trigonal Ta2MgBa3O9 (P-3m1), temperature: 300 by Boltzmann equation in the hybrid HSE06 -> mean phonon thermal conductivity at 300 K from Boltzmann transport with the HSE06 hybrid functional 5.59 W/mK, lattice thermal conductivity along the least conductive direction at 300 K (BTE, HSE06) 5.02 W/mK, lattice thermal conductivity anisotropy ratio κ_max/κ_min at 300 K (BTE, HSE06) 1.17, HSE06 mean relative line width of the phonon modes at 300 K from the Peierls-Boltzmann equation 1.70 %, fractional contribution of the wave-like channel to κph at T = 300 K (BTE, HSE06 force constants) 8.00 %
rhombohedral Ir2Ba3O9 (R-3c), temperature: 300 by Boltzmann equation in the hybrid HSE06 (remark: without scattering by spins) -> mean phonon thermal conductivity at 300 K from Boltzmann transport with the HSE06 hybrid functional 0.984 W/mK, lattice thermal conductivity along the least conductive direction at 300 K (BTE, HSE06) 0.96 W/mK, lattice thermal conductivity anisotropy ratio κ_max/κ_min at 300 K (BTE, HSE06) 1.08
hexagonal perovskite Ta4Ba5O15, temperature: 300 by Boltzmann equation in the hybrid HSE06 -> mean phonon thermal conductivity at 300 K from Boltzmann transport with the HSE06 hybrid functional 2.58 W/mK, lattice thermal conductivity along the least conductive direction at 300 K (BTE, HSE06) 1.72 W/mK, lattice thermal conductivity anisotropy ratio κ_max/κ_min at 300 K (BTE, HSE06) 1.76, HSE06 mean relative line width of the phonon modes at 300 K from the Peierls-Boltzmann equation 2.32 %, fractional contribution of the wave-like channel to κph at T = 300 K (BTE, HSE06 force constants) 18.00 %
RuAs4 (C2/m), temperature: 300 by Boltzmann equation in the hybrid HSE06 -> mean phonon thermal conductivity at 300 K from Boltzmann transport with the HSE06 hybrid functional 32.12 W/mK, lattice thermal conductivity along the least conductive direction at 300 K (BTE, HSE06) 23.64 W/mK, lattice thermal conductivity anisotropy ratio κ_max/κ_min at 300 K (BTE, HSE06) 1.70, HSE06 mean relative line width of the phonon modes at 300 K from the Peierls-Boltzmann equation 0.23 %, fractional contribution of the wave-like channel to κph at T = 300 K (BTE, HSE06 force constants) 0.14 %
tetragonal AlZn2AgTe4 (I-42m), temperature: 300 by Boltzmann equation in the hybrid HSE06 -> mean phonon thermal conductivity at 300 K from Boltzmann transport with the HSE06 hybrid functional 4.85 W/mK, lattice thermal conductivity along the least conductive direction at 300 K (BTE, HSE06) 4.66 W/mK, lattice thermal conductivity anisotropy ratio κ_max/κ_min at 300 K (BTE, HSE06) 1.06, HSE06 mean relative line width of the phonon modes at 300 K from the Peierls-Boltzmann equation 1.31 %, fractional contribution of the wave-like channel to κph at T = 300 K (BTE, HSE06 force constants) 1.58 %
monoclinic MnCa4O5 (C2/m), temperature: 300 by Boltzmann equation in the hybrid HSE06 (remark: without scattering by spins) -> mean phonon thermal conductivity at 300 K from Boltzmann transport with the HSE06 hybrid functional 4.56 W/mK, κL along the lowest-κL direction (HSE06, 300 K) 3.70 W/mK, maximum-to-minimum directional phonon thermal conductivity ratio at 300 K from HSE06 1.52
tetragonal Ga3Ag3SiSe8 (P-4), temperature: 300 by Boltzmann equation in the hybrid HSE06 -> mean phonon thermal conductivity at 300 K from Boltzmann transport with the HSE06 hybrid functional 1.14 W/mK, lattice thermal conductivity along the least conductive direction at 300 K (BTE, HSE06) 1.03 W/mK, lattice thermal conductivity anisotropy ratio κ_max/κ_min at 300 K (BTE, HSE06) 1.16, HSE06 mean relative line width of the phonon modes at 300 K from the Peierls-Boltzmann equation 3.63 %, fractional contribution of the wave-like channel to κph at T = 300 K (BTE, HSE06 force constants) 11.02 %
CuAu-I ordered In0.5Ga0.5As (P-4m2), temperature: 300 by Boltzmann equation in the hybrid HSE06 -> mean phonon thermal conductivity at 300 K from Boltzmann transport with the HSE06 hybrid functional 22.24 W/mK, lattice thermal conductivity along the least conductive direction at 300 K (BTE, HSE06) 19.96 W/mK, lattice thermal conductivity anisotropy ratio κ_max/κ_min at 300 K (BTE, HSE06) 1.17, HSE06 mean relative line width of the phonon modes at 300 K from the Peierls-Boltzmann equation 0.79 %, fractional contribution of the wave-like channel to κph at T = 300 K (BTE, HSE06 force constants) 0.22 % [experimental value: In0.5Ga0.5As (alloy, F-43m): thermal conductivity 0.05 W/(cm K) (polycrystal, lattice part, minimum of the alloy series)]
rhombohedral Al2Zn2O5 (R3m), temperature: 300 by Boltzmann equation in the hybrid HSE06 -> mean phonon thermal conductivity at 300 K from Boltzmann transport with the HSE06 hybrid functional 15.40 W/mK, lattice thermal conductivity along the least conductive direction at 300 K (BTE, HSE06) 11.19 W/mK, lattice thermal conductivity anisotropy ratio κ_max/κ_min at 300 K (BTE, HSE06) 1.57, HSE06 mean relative line width of the phonon modes at 300 K from the Peierls-Boltzmann equation 2.08 %, fractional contribution of the wave-like channel to κph at T = 300 K (BTE, HSE06 force constants) 2.92 %
Ruddlesden-Popper ZrBa2O4 (I4/mmm), temperature: 300 by Boltzmann equation in the hybrid HSE06 -> mean phonon thermal conductivity at 300 K from Boltzmann transport with the HSE06 hybrid functional 3.23 W/mK, lattice thermal conductivity along the least conductive direction at 300 K (BTE, HSE06) 2.62 W/mK, lattice thermal conductivity anisotropy ratio κ_max/κ_min at 300 K (BTE, HSE06) 1.35, HSE06 mean relative line width of the phonon modes at 300 K from the Peierls-Boltzmann equation 5.27 %, fractional contribution of the wave-like channel to κph at T = 300 K (BTE, HSE06 force constants) 9.93 %
ZnInGaO4 (R3m), temperature: 300 by Boltzmann equation in the hybrid HSE06 -> mean phonon thermal conductivity at 300 K from Boltzmann transport with the HSE06 hybrid functional 22.73 W/mK, lattice thermal conductivity along the least conductive direction at 300 K (BTE, HSE06) 17.53 W/mK, lattice thermal conductivity anisotropy ratio κ_max/κ_min at 300 K (BTE, HSE06) 1.44, HSE06 mean relative line width of the phonon modes at 300 K from the Peierls-Boltzmann equation 1.40 %, fractional contribution of the wave-like channel to κph at T = 300 K (BTE, HSE06 force constants) 1.00 %
trigonal PbGe2O6 (P-31m), temperature: 300 by Boltzmann equation in the hybrid HSE06 -> mean phonon thermal conductivity at 300 K from Boltzmann transport with the HSE06 hybrid functional 19.42 W/mK, lattice thermal conductivity along the least conductive direction at 300 K (BTE, HSE06) 18.71 W/mK, lattice thermal conductivity anisotropy ratio κ_max/κ_min at 300 K (BTE, HSE06) 1.06, HSE06 mean relative line width of the phonon modes at 300 K from the Peierls-Boltzmann equation 1.02 %
tetragonal YbSe2 (I4/mcm), temperature: 300 by Boltzmann equation in the hybrid HSE06 -> mean phonon thermal conductivity at 300 K from Boltzmann transport with the HSE06 hybrid functional 2.53 W/mK, lattice thermal conductivity along the least conductive direction at 300 K (BTE, HSE06) 2.33 W/mK, lattice thermal conductivity anisotropy ratio κ_max/κ_min at 300 K (BTE, HSE06) 1.13, HSE06 mean relative line width of the phonon modes at 300 K from the Peierls-Boltzmann equation 2.49 %, fractional contribution of the wave-like channel to κph at T = 300 K (BTE, HSE06 force constants) 4.30 %
monoclinic ZrCrO4 (C2/c), temperature: 300 by Boltzmann equation in the hybrid HSE06 (remark: without scattering by spins) -> mean phonon thermal conductivity at 300 K from Boltzmann transport with the HSE06 hybrid functional 6.71 W/mK, lattice thermal conductivity along the least conductive direction at 300 K (BTE, HSE06) 5.15 W/mK, lattice thermal conductivity anisotropy ratio κ_max/κ_min at 300 K (BTE, HSE06) 1.60
trigonal Al2MgS4 (P-3m1), temperature: 300 by Boltzmann equation in the hybrid HSE06+D3 -> mean phonon thermal conductivity at 300 K from Boltzmann transport with the HSE06 hybrid functional 19.54 W/mK, lattice thermal conductivity along the least conductive direction at 300 K (BTE, HSE06) 3.84 W/mK, lattice thermal conductivity anisotropy ratio κ_max/κ_min at 300 K (BTE, HSE06) 7.14, HSE06 mean relative line width of the phonon modes at 300 K from the Peierls-Boltzmann equation 1.01 %, fractional contribution of the wave-like channel to κph at T = 300 K (BTE, HSE06 force constants) 0.61 %
chalcopyrite AgInSe2 (I-42d), temperature: 300 by Boltzmann equation in the hybrid HSE06 -> mean phonon thermal conductivity at 300 K from Boltzmann transport with the HSE06 hybrid functional 1.51 W/mK, lattice thermal conductivity along the least conductive direction at 300 K (BTE, HSE06) 1.49 W/mK, lattice thermal conductivity anisotropy ratio κ_max/κ_min at 300 K (BTE, HSE06) 1.04, HSE06 mean relative line width of the phonon modes at 300 K from the Peierls-Boltzmann equation 5.57 %, fractional contribution of the wave-like channel to κph at T = 300 K (BTE, HSE06 force constants) 6.88 % [experimental value: thermal conductivity 0.99 W/(m K) (polycrystal, 300 K)]
orthorhombic SnCa2O4 (Pbam), temperature: 300 by Boltzmann equation in the hybrid HSE06 -> mean phonon thermal conductivity at 300 K from Boltzmann transport with the HSE06 hybrid functional 10.68 W/mK, lattice thermal conductivity along the least conductive direction at 300 K (BTE, HSE06) 7.95 W/mK, lattice thermal conductivity anisotropy ratio κ_max/κ_min at 300 K (BTE, HSE06) 2.00, HSE06 mean relative line width of the phonon modes at 300 K from the Peierls-Boltzmann equation 1.57 %, fractional contribution of the wave-like channel to κph at T = 300 K (BTE, HSE06 force constants) 3.75 %
CdPo (F-43m), temperature: 300 by Boltzmann equation in the hybrid HSE06 -> mean phonon thermal conductivity at 300 K from Boltzmann transport with the HSE06 hybrid functional 4.06 W/mK, lattice thermal conductivity along the least conductive direction at 300 K (BTE, HSE06) 4.06 W/mK, lattice thermal conductivity anisotropy ratio κ_max/κ_min at 300 K (BTE, HSE06) 1.00, HSE06 mean relative line width of the phonon modes at 300 K from the Peierls-Boltzmann equation 2.60 %, fractional contribution of the wave-like channel to κph at T = 300 K (BTE, HSE06 force constants) 2.00 %
rhombohedral HfMgO3 (R-3), temperature: 300 by Boltzmann equation in the hybrid HSE06 -> mean phonon thermal conductivity at 300 K from Boltzmann transport with the HSE06 hybrid functional 8.51 W/mK, κL along the lowest-κL direction (HSE06, 300 K) 8.30 W/mK, lattice thermal conductivity anisotropy ratio κ_max/κ_min at 300 K (BTE, HSE06) 1.03, HSE06 mean relative line width of the phonon modes at 300 K from the Peierls-Boltzmann equation 1.86 %, fractional contribution of the wave-like channel to κph at T = 300 K (BTE, HSE06 force constants) 3.85 %
CaCd7O8 (P-6m2), temperature: 300 by Boltzmann equation in the hybrid HSE06 -> mean phonon thermal conductivity at 300 K from Boltzmann transport with the HSE06 hybrid functional 11.67 W/mK, lattice thermal conductivity along the least conductive direction at 300 K (BTE, HSE06) 9.04 W/mK, lattice thermal conductivity anisotropy ratio κ_max/κ_min at 300 K (BTE, HSE06) 1.87, HSE06 mean relative line width of the phonon modes at 300 K from the Peierls-Boltzmann equation 3.39 %
trigonal Zn2SrAs2 (P-3m1), temperature: 300, grain: 1 by Boltzmann equation in the hybrid HSE06 -> mean phonon thermal conductivity at 300 K from Boltzmann transport with the HSE06 hybrid functional 4.51 W/mK, lattice thermal conductivity along the least conductive direction at 300 K (BTE, HSE06) 3.32 W/mK, lattice thermal conductivity anisotropy ratio κ_max/κ_min at 300 K (BTE, HSE06) 1.54, HSE06 mean relative line width of the phonon modes at 300 K from the Peierls-Boltzmann equation 2.01 %, fractional contribution of the wave-like channel to κph at T = 300 K (BTE, HSE06 force constants) 2.63 %, average lattice thermal conductivity at 300 K for a grain size of 1 nm (BTE, HSE06) 0.485 W/mK
tetragonal ZnCa2N2 (I4/mmm), temperature: 300 by Boltzmann equation in the hybrid HSE06 -> mean phonon thermal conductivity at 300 K from Boltzmann transport with the HSE06 hybrid functional 11.49 W/mK, lattice thermal conductivity along the least conductive direction at 300 K (BTE, HSE06) 10.32 W/mK, lattice thermal conductivity anisotropy ratio κ_max/κ_min at 300 K (BTE, HSE06) 1.34, HSE06 mean relative line width of the phonon modes at 300 K from the Peierls-Boltzmann equation 1.55 %, fractional contribution of the wave-like channel to κph at T = 300 K (BTE, HSE06 force constants) 1.86 %
Th2N2Se (P-3m1), temperature: 300 by Boltzmann equation in the hybrid HSE06 -> mean phonon thermal conductivity at 300 K from Boltzmann transport with the HSE06 hybrid functional 15.90 W/mK, lattice thermal conductivity along the least conductive direction at 300 K (BTE, HSE06) 8.05 W/mK, lattice thermal conductivity anisotropy ratio κ_max/κ_min at 300 K (BTE, HSE06) 2.46, HSE06 mean relative line width of the phonon modes at 300 K from the Peierls-Boltzmann equation 0.64 %, fractional contribution of the wave-like channel to κph at T = 300 K (BTE, HSE06 force constants) 0.38 %
Hf2(CN2)N2 (P-3m1), temperature: 300 by Boltzmann equation in the hybrid HSE06 -> mean phonon thermal conductivity at 300 K from Boltzmann transport with the HSE06 hybrid functional 3.36 W/mK, lattice thermal conductivity along the least conductive direction at 300 K (BTE, HSE06) 3.31 W/mK, lattice thermal conductivity anisotropy ratio κ_max/κ_min at 300 K (BTE, HSE06) 1.02, HSE06 mean relative line width of the phonon modes at 300 K from the Peierls-Boltzmann equation 4.29 %, fractional contribution of the wave-like channel to κph at T = 300 K (BTE, HSE06 force constants) 8.65 %
trigonal Mg6Se5S (P31m), temperature: 300 by Boltzmann equation in the hybrid HSE06 -> mean phonon thermal conductivity at 300 K from Boltzmann transport with the HSE06 hybrid functional 13.17 W/mK, lattice thermal conductivity along the least conductive direction at 300 K (BTE, HSE06) 12.52 W/mK, lattice thermal conductivity anisotropy ratio κ_max/κ_min at 300 K (BTE, HSE06) 1.16, mean phonon Γ/ω (HSE06, 300 K) 0.9 %, fractional contribution of the wave-like channel to κph at T = 300 K (BTE, HSE06 force constants) 1.21 %
huebnerite WMnO4, temperature: 300 by Boltzmann equation in the hybrid HSE06 (remark: without scattering by spins) -> mean phonon thermal conductivity at 300 K from Boltzmann transport with the HSE06 hybrid functional 4.43 W/mK, lattice thermal conductivity along the least conductive direction at 300 K (BTE, HSE06) 2.73 W/mK, lattice thermal conductivity anisotropy ratio κ_max/κ_min at 300 K (BTE, HSE06) 2.36
olivine FeLiPO4, temperature: 300 by Boltzmann equation in the hybrid HSE06 (remark: without scattering by spins) -> mean phonon thermal conductivity at 300 K from Boltzmann transport with the HSE06 hybrid functional 2.57 W/mK, lattice thermal conductivity along the least conductive direction at 300 K (BTE, HSE06) 1.81 W/mK, lattice thermal conductivity anisotropy ratio κ_max/κ_min at 300 K (BTE, HSE06) 1.86
AlMoO3 (C2/c), temperature: 300 by Boltzmann equation in the hybrid HSE06 (remark: without scattering by spins) -> mean phonon thermal conductivity at 300 K from Boltzmann transport with the HSE06 hybrid functional 17.50 W/mK, lattice thermal conductivity along the least conductive direction at 300 K (BTE, HSE06) 15.96 W/mK, lattice thermal conductivity anisotropy ratio κ_max/κ_min at 300 K (BTE, HSE06) 1.18
trigonal Mn2BiO6 (P-31m), temperature: 300 by Boltzmann equation in the hybrid HSE06 (remark: without scattering by spins) -> mean phonon thermal conductivity at 300 K from Boltzmann transport with the HSE06 hybrid functional 7.64 W/mK, lattice thermal conductivity along the least conductive direction at 300 K (BTE, HSE06) 5.72 W/mK, lattice thermal conductivity anisotropy ratio κ_max/κ_min at 300 K (BTE, HSE06) 1.50
orthorhombic Y2Te3 (Fddd), temperature: 300 by Boltzmann equation in the hybrid HSE06 -> mean phonon thermal conductivity at 300 K from Boltzmann transport with the HSE06 hybrid functional 2.50 W/mK, lattice thermal conductivity along the least conductive direction at 300 K (BTE, HSE06) 2.42 W/mK, lattice thermal conductivity anisotropy ratio κ_max/κ_min at 300 K (BTE, HSE06) 1.09, HSE06 mean relative line width of the phonon modes at 300 K from the Peierls-Boltzmann equation 1.15 %, fractional contribution of the wave-like channel to κph at T = 300 K (BTE, HSE06 force constants) 6.83 %
hexagonal NbKSe2 (P63/mmc), temperature: 300 by Boltzmann equation in the hybrid HSE06 -> mean phonon thermal conductivity at 300 K from Boltzmann transport with the HSE06 hybrid functional 8.22 W/mK, lattice thermal conductivity along the least conductive direction at 300 K (BTE, HSE06) 3.86 W/mK, lattice thermal conductivity anisotropy ratio κ_max/κ_min at 300 K (BTE, HSE06) 2.69, HSE06 mean relative line width of the phonon modes at 300 K from the Peierls-Boltzmann equation 0.76 %, fractional contribution of the wave-like channel to κph at T = 300 K (BTE, HSE06 force constants) 1.49 %
triclinic SnAu2F8 (P-1), temperature: 300 by Boltzmann equation in the hybrid HSE06+D3 -> mean phonon thermal conductivity at 300 K from Boltzmann transport with the HSE06 hybrid functional 1.41 W/mK, lattice thermal conductivity along the least conductive direction at 300 K (BTE, HSE06) 0.61 W/mK, lattice thermal conductivity anisotropy ratio κ_max/κ_min at 300 K (BTE, HSE06) 3.15, HSE06 mean relative line width of the phonon modes at 300 K from the Peierls-Boltzmann equation 3.69 %, fractional contribution of the wave-like channel to κph at T = 300 K (BTE, HSE06 force constants) 14.31 %